trirutile-type Ta₂MgO₆ was studied in r2SCAN0, where its calculated electronic band gap equals 5.6 eV. In the lab, it shows a band gap of 4.28 eV (absorption edge in optical transmission).

monoclinic SnCs₂P₂Se₆ in No. 14 was studied in PBE0, where its calculated electronic band gap equals 3.5 eV. When SnCs2P2Se6 (P21/c) is measured, the band gap is 2.06 eV (monoclinic).

antifluorite Li₂Te was studied in PBE, where its calculated electronic band gap equals 2.5 eV.

Within LDA, BaV2O6·H2O in P212121 is found to have a calculated electronic band gap of 3.1 eV.